DFT results

With r2SCAN+D3(BJ), we obtain for C2KS2 (I4/mmm, No. 139) a volume of 24 Å^3/atom.

Calculations on Ag2InGaSe4 (I-4) with r2SCAN yield a volume of 26 Å^3/atom.

With PBEsol, we obtain for Co2RhTi (I4/mmm, No. 139) (at p = 4.5 GPa) a volume of 12 Å^3/atom.

With PBEsol, we obtain for AlCo2Cr (Fm-3m, No. 225) ((001) plane strained biaxially by -1%) a volume of 11 Å^3/atom.

With MS2, we obtain for IrScSn (F-43m, No. 216) a volume of 21 Å^3/atom.

With PBEsol, we obtain for CuIn3La (Fmm2, No. 42) a volume of 23 Å^3/atom.

Calculations on CaZnAl2 (R-3m) with r2SCAN+D3(BJ)+SOC yield a volume of 22 Å^3/atom.

Calculations on Ga2In6Mn (P-62m, No. 189) with HSE12 yield a volume of 24 Å^3/atom.

With vdW-DF, we obtain for CdPRb (P63/mmc, No. 194) a volume of 33 Å^3/atom.

Calculations on Ca2Sc6O (Fm-3m) with HSE06 yield a volume of 25 Å^3/atom.

Calculations on Au5In (R32) with PBEsol yield a volume of 18 Å^3/atom.

With HSE06, we obtain for Ru2Sc3Tl (P4/mmm, No. 123) a volume of 18 Å^3/atom.

Calculations on SnGe3Si6 (R3m) (-1.2% biaxial strain in the (0001) plane) with LDA yield a volume of 22 Å^3/atom.

Calculations on AlCs2F6Na (Fm-3m, No. 225) with PBEsol yield a volume of 16 Å^3/atom. As measured, AlCs2F6Na (R-3m) has a volume of 16.46 Å³/atom (diffraction).

With mBEEF, we obtain for AsMo3P2 (P-6m2, No. 187) a volume of 15 Å^3/atom.

With MS0, we obtain for HgGa4P4Se (R3m) (+1.5% biaxial strain in the (0001) plane) a volume of 22 Å^3/atom.

Calculations on BaTiP2S8 (P-3) with r2SCAN yield a volume of 22 Å^3/atom.

With PET-OMAD-S (machine-learned potential), we obtain for Ge4S3Se2Sn (Imm2, No. 44) a volume of 21 Å^3/atom.

With r2SCAN+D4, we obtain for Bi2MgO6 (P-31m, No. 162) a volume of 13 Å^3/atom.

Calculations on BNaO2 (Cmc21, No. 36) (uniaxial [010] strain of -1.5%) with vdW-DF3-opt2 yield a volume of 13 Å^3/atom. Measurements on unstrained BNaO2 (R-3c) find a volume of 11.08 Å³/atom (diffraction).

With HISS, we obtain for Cs3CuF6 (P-1, No. 2) (at p = 4 GPa) a volume of 19 Å^3/atom.

With r2SCAN+SOC, we obtain for CaLa2Zn (P4/mmm, No. 123) ((100) plane strained biaxially by +1.6%) a volume of 35 Å^3/atom.

Calculations on InSnTi (Cmcm, No. 63) with HSE12s yield a volume of 20 Å^3/atom.

With PBEsol, we obtain for Fe2PdTi3 (P4/mmm, No. 123) a volume of 13 Å^3/atom.